Formula, Symmetry, experimental value, Functional, Remark, net magnetic moment μ [μB/atom]
CeSi, Pnma, "saturation moment per atom 0.875 μB (orthorhombic FeB-type, single crystal)", HSE06 hybrid DFT, -, 0.76
double perovskite Ba2CoO6W, -, "saturation moment per atom 0.21 μB (in a saturating field, 1.6 K, pulsed-field magnetization)", DFT (PBE), in its own antiferromagnetic order, 0.00